1. BaMgAu [P-62m], (10-10) surface, 7.0 Å film: DFT-PBEsol theoretical band gap E_g 0.00 eV
2. Mg2SiO4 [P-3m1], Nb substituting for Si, 1 in 6: hybrid DFT (HSE06) (remark: doubtful: it includes the strain energy of another functional's geometry) energy of substitution 2.96 eV
3. LiCuIn2Se4 [I-42m]: hybrid DFT (HSE06) theoretical width of the largest electronic gap close to E_F 1.340 eV, theoretical gap between the highest occupied and lowest unoccupied levels 1.340 eV [experiment: LiCuIn2Se4 (alloy, I-42d): band gap = 1.5 eV]
4. Al5GaSe6 [Cm]: rev-vdW-DF2 reciprocal of the direction-averaged inverse hole effective mass 0.366 m_0
5. TiV4Cr [C2/m], (010) surface, 6.2 Å film: DFT (r2SCAN) WF 4.75 eV
6. SrCu2O3 [Cmmm], Co substituting for Cu, 12.5% Co: sX-LDA net μ_spin per cell 2 μ_B, largest local spin magnetic moment μ_spin 2.790 μ_B
7. TiAl [P3m1], neutral native Al interstitial, 40-atom cell: MS-B86bl DOS near E_F (about ±0.4 eV) 0.799 states/eV per atom
8. In3Sn3Se8 [R-3m]: DFT (r2SCAN) lattice constant a 8.146 Å, unit-cell parameter c 21.10 Å
9. Y3C, (11-20) slab, about 7 Å thick: hybrid DFT (HSE06) DOS near E_F (about ±0.2 eV) 0.579 states/eV per atom
10. HfTi2C2N [I4mm], (110) surface, 8.8 Å film: HSE03+SOC theoretical band gap E_g 0.00 eV
11. Au3Cu3Ga [P63/m], (0001) surface, 11.2 Å film: DFT-PBEsol WF 5.10 eV
12. Sc2CrH6 [Fm-3m], (111) surface, 15.0 Å film: DFT (r2SCAN) ionisation energy 3.09 eV